Calculated properties

formula	space group	theory	average volume per atom [Å3/atom]	lab value
BaV2O5(SeO3)	Pnma, no. 62	PBE+U	15	volume 14.02 Å³/atom (296 K, diffraction)
tetragonal BaO2	-	B3LYP	17	volume 16.52 Å³/atom (diffraction)